DFT results

crystal, space group, case, observed, theory, remark, result
δ′-NbN, P63/mmc, -, NbN (phase not stated): formation enthalpy -59 kcal/mol (298 K), DFT (PBEsol), -, ΔHf -1.37 eV/atom
GeSiO4, Pmn2_1, -, -, DFT (PBEsol), -, unit-cell edge length a 2.785 Å; lattice parameter b 8.649 Å; unit-cell edge length c 4.301 Å; mass density 5.281 g cm⁻³; average nearest-neighbor distance 1.814 Å; mean Si–neighbor distance (6 nearest neighbors) 1.803 Å
TiHfSi4, Amm2, "neutral Si monovacancy (V_Si) (site 3 of 4), 30-atom cell", -, DFT (PBE), -, D(E) averaged from about 0.4 eV below to about 0.4 eV above EF 0.293 states/eV per atom
Al3CuPt(11-20), P3m1, 8.5 Å film, -, DFT (PBE), -, average nearest-neighbor distance 2.499 Å; height difference between the highest and lowest nuclei in the film 6.536 Å; shortest interatomic contact 2.461 Å
WMo, Cmmm, "(100) surface, 6.3 Å film", -, rVV10, -, D(E) averaged from about 0.2 eV below to about 0.2 eV above EF 1.287 states/eV per atom
orthorhombic V2O5(010), Pmmn, 5.8 Å film, V2O5 (Pmmn): electron affinity 6.46 eV, DFT (PBEsol), -, E_vac − E_CBM 5.07 eV
AlSc3YN5, Cm, -, -, DFT (PBEsol), -, unit-cell edge length a 10.52 Å; lattice parameter b 3.176 Å; unit-cell edge length c 7.781 Å; mass density 4.701 g cm⁻³; average nearest-neighbor distance 2.166 Å; mean Al–neighbor distance (6 nearest neighbors) 2.178 Å
Al5InN3P3, P1, -, -, DFT (PBEsol), -, average volume per atom 15.5 Å^3/atom
KO3Br, R3m, -, volume 16.95 Å³/atom (diffraction), PET-OMat-S (machine-learned potential), -, average volume per atom 18.9 Å^3/atom
In2SbAs, P-4m2, -, -, RPBE, "doubtful: the k-mesh, or the interpolation on it, may be too coarse", "Hill-averaged shear modulus GH 18.13 GPa; E_VRH 46.96 GPa; Poisson's ratio from the Hill-averaged bulk and shear moduli 0.295; speed of sound (longitudinal, polycrystalline) 3.494 km s⁻¹; polycrystalline shear wave velocity 1.884 km s⁻¹; Debye temperature from elastic wave velocities 192.1 K"
TiHf2Se4Te2, P3m1, -, -, r²SCAN+D3(BJ), -, ΔHf -1.29 eV/atom
GaS, -, "Se substitutional on S (Se_S) in a sheet, 1 in 18", -, DFT (PBE), -, IP 6.04 eV
Pb4Sn4S4Te3Se, I4/mmm, -, -, DFT-LDA, -, mass density 7.178 g cm⁻³; average nearest-neighbor distance 2.984 Å; unit-cell edge length a 8.503 Å; unit-cell edge length c 12.12 Å; mean Se–neighbor distance (6 nearest neighbors) 2.946 Å; mean Te–neighbor distance (6 nearest neighbors) 3.037 Å
In4BrCl3, Cm, -, -, HSE06@PBE, -, computed Eg 1.68 eV
La4N2S3(100), Pnnm, 6.8 Å film, -, DFT (PBE), -, average nearest-neighbor distance 2.519 Å; shortest interatomic contact 2.282 Å
GeSi9, R3m, "P substitutional on Si (P_Si) (site 9 of 9), 1 in 36", -, r2SCAN meta-GGA, doubtful: it includes the strain energy of another functional's geometry, energy of substitution 0.26 eV
GeSi4C, P3m1, "(11-20) surface, 5.4 Å film", -, DFT (PBEsol), -, D(E) averaged from about 0.2 eV below to about 0.2 eV above EF 0.227 states/eV per atom
α-AlLiO2, -, -, "AlLiO2 (P41212): volume 10.43 Å³/atom (345 K, diffraction)", SevenNet-l3i5 (machine-learned potential), -, average volume per atom 8.3 Å^3/atom
MoWSe4, P-6m2, "Fe substitutional on Mo (Fe_Mo), 1 in 4", -, PBE+D3(BJ), -, total spin magnetic moment of the cell 2 μ_B; largest on-site spin moment 1.926 μ_B
InGa2Al2Sb5, R3m, "(11-20) surface, 4.4 Å film", -, DFT-LDA, doubtful: it includes the strain energy of another functional's geometry, surface energy σ 0.53 J/m^2
Ag3Ca3As2P, P-62m, -, -, PBE+D3(BJ), doubtful: it includes the strain energy of another functional's geometry, alloy formation enthalpy from the P-62m parent compounds CaAgAs and CaAgP 5.106 meV/atom
Ba2ScTaO6, Amm2, "Cl substituting for O (next to 2 Ta), 1 in 18", "undoped Ba2ScTaO6 (Fm-3m): band gap 4.66 eV (powder, diffuse reflectance)", HSEsol, -, computed largest Eg near the Fermi energy 2.549 eV; computed HOMO-LUMO gap 0.000 eV
BiBa4P, Cmcm, -, -, DFT-LDA, doubtful: it includes the strain energy of another functional's geometry, ΔHf -0.76 eV/atom
Zr3HfBa4S12, P-1, -, -, DFT (PBEsol), -, hole conductivity effective mass (directional harmonic mean) 0.342 m₀; alloy formation enthalpy from the Pnma parent compounds BaZrS3 and BaHfS3 -0.068 meV/atom